HSE06 predicts that MgGa5 (R32) has a volume of 18.7 Å³ per atom.
PBEsol predicts that LaGaAl (C2/m) has a volume of 22.5 Å³ per atom.
LDA gives CdBr2 (P3m1) a volume of 25.8 Å³ per atom.
PET-MAD-S 1.6 (machine-learned potential) gives Ca2MgAl6C6 (P-31m) a volume of 12.6 Å³ per atom.
r²SCAN predicts that InGaBP3 (P63mc) (-1% biaxial strain in the (0001) plane) has a volume of 18.7 Å³ per atom.
rev-vdW-DF2 gives NbRu2RhAl2 (P2/m) a volume of 14.4 Å³ per atom.
optB88-vdW gives MgTiN2 (R-3m) a volume of 10.0 Å³ per atom.
PBEsol predicts that Fe6Al3VSi2 (Cmmm) has a volume of 10.9 Å³ per atom.
PET-OMAD-S+D3(BJ) (machine-learned potential) gives γ-CuI (F-43m) a volume of 25.4 Å³ per atom. In experiments on it, the volume is 27.74 Å³/atom (diffraction).
LDA gives HfZr3Pt2 (P4mm) a volume of 18.8 Å³ per atom.
rMS-RPBEl predicts that ZnHfN2 (P3m1) (ε_[0001] = +4.5%, uniaxial) has a volume of 12.5 Å³ per atom.
PBEsol predicts that α-SrSiO3 (C2/c) has a volume of 14.8 Å³ per atom. As measured, it has a volume of 14.92 Å³/atom (293 K, diffraction).